1. Cs2ScInI4Br2 (P-1): LC-ωPBE calculated Eg^dir 7.478 eV
2. CdSiN2 (I-42d), at p = 8 GPa: HSE06 calculated Eg^dir 3.907 eV
3. SiC (I212121), at 5 GPa: vdW-DF2 (remark: doubtful: the gap is so narrow that the bands may be crossed or inverted) calculated Eg^dir 0.120 eV; vs lab value: SiC (3C, F-43m) at ambient pressure: smallest direct gap 6.0 eV (298 K)
4. Cd6HfO8 (Fm-3m), on the lattice of Ca6HfO8: HISS calculated Eg^dir 2.312 eV
5. CaN2Cl2 (C2/m), +2.4% isotropic strain within the (001) plane: DD-r²SCANH calculated Eg^dir 10.04 eV
6. AgAlSe2 (P3m1), -0.75% axial strain in the [1-100] direction: PBEsol calculated Eg^dir 0.992 eV; vs lab value: unstrained AgAlSe2 (I-42d): band gap 2.5 eV
7. ZnSnP2 (P-4m2), +2% biaxial strain in (001), no Poisson relaxation: MS2 calculated Eg^dir 0.816 eV; vs lab value: unstrained ZnSnP2 (chalcopyrite, I-42d): band gap 1.6 eV (direct, approximate value)
8. beta-GaS (P63/mmc), -2.25% uniaxial strain along [0001], other dimensions held: r²SCAN50 calculated Eg^dir 5.127 eV; vs lab value: unstrained GaS (P63/mmc): smallest direct gap 2.92 eV (modulated reflectance at room temperature)